Experiment gives FeCaSi2O6 (C2/c) a volume of 11.35 Å³/atom (diffraction). According to r2SCAN+D3, FeCaSi2O6 (#15) has a cell volume per atom of 11.1 Å³/atom. Experiment gives TlI (Pm-3m) a = 4.18 Å (CsCl type). At the PBE0 level, CsCl-type TlI (Pm-3m) shows a lattice parameter a of 4.257 Å.